Simulation summary

At the DFT-LDA level, MoN₃W₂ (space group Immm) (in the Hf₂MoN₃ lattice) shows a density of states within about 0.2 eV of the Fermi level of 0.782 states/eV per atom.
According to SevenNet-l3i5 (machine-learned potential), tin monosulfide (SnS) (space group Pnma) (-2% uniaxial strain parallel to [001]) has a volume of 25 Å³ per atom. In the lab, unstrained SnS (Pnma) shows a volume of 24.19 Å³/atom (diffraction).
At the PBE+U level, BGdNi₄ (space group P6/mmm) shows a net magnetic moment of 1.2 μB per atom. Measurements on it find a saturation moment per atom of 1.07 μB.
According to rigid-ion Morse (force field), Mg₄O₈SiSn (space group F4̄3m) has a shear modulus (Hill average) of 57.56 GPa, a Young's modulus (Hill average) of 153.0 GPa, an elastic constant C11 of 202.7 GPa, an elastic constant C12 of 122.7 GPa, an elastic constant C44 of 73.44 GPa and a Poisson's ratio (Hill average) of 0.329.
At the DFT (PBEsol) level, AlB₄N₅ (space group R3m) shows a mean electron effective mass of 0.50 electron masses.
At the DFT (PBEsol) level, YScAuGa (space group P-43m) shows a volume of 20 Å³ per atom.
At the PET-OMat-S (machine-learned potential) level, Cd₃Mg₃S₅Se (space group P3m1) (remark: without LO-TO splitting) shows a highest zone-center phonon frequency of 369 cm⁻¹.
According to DFT (PBEsol), GaO₄YZn (space group R3m) (ε_biax = +1.6% in the (101̄0) plane, all other strains zero) has a mean distance to the nearest neighbour of 2.003 Å, a shortest distance from Zn to its first shell of neighbours of 1.988 Å and a longest distance from Zn to its first shell of neighbours of 2.062 Å.
According to rev-vdW-DF2, HfS₄Zr (space group P3m1) has a formation energy of -1.7 eV per atom.
At the DFT (PBEsol) level, SiGe (space group Imm2) (-0.75% biaxial strain in the (100) plane) shows a lowest optical phonon at the zone centre (negative if imaginary) of 94.88 cm⁻¹.
According to DFT (PBEsol), CrN₃TiV (space group P3̄m1) (in the CrTiNbN₃ lattice) has a net magnetic moment of 0.3 μB per atom.
At the DFT-LDA level, In3P2As (space group P3m1) (-1.5% biaxial strain in the (0001) plane) shows a volume of 25 Å³ per atom.
According to PET-OMat-S (machine-learned potential), CrO₂Pb (space group P4/mmm) has a volume of 15 Å³ per atom.
According to DFT-LDA, CNNbTa (space group P3m1) has a density of states within about 0.2 eV of the Fermi level of 0.609 states/eV per atom and a mean Fermi velocity of 3.759 10⁵ m/s.
At the DFT (PBEsol) level, Ni₂SrTiZn (space group Amm2) (biaxially strained by +2% in the (001) plane) shows a volume of 18 Å³ per atom.
At the DFT (PBE) level, AgCuHgI4 (space group P222) shows a longest distance from Ag to its first shell of neighbours of 2.860 Å.